DFT results

LDA gives ZnTe (space group P6$_{4}$22, no. 181) ((0001)-plane biaxial strain: +0.75%) a V/N of 25 Å³/atom. Experiment gives unstrained ZnTe (F-43m) a volume of 28.22 Å³/atom (diffraction).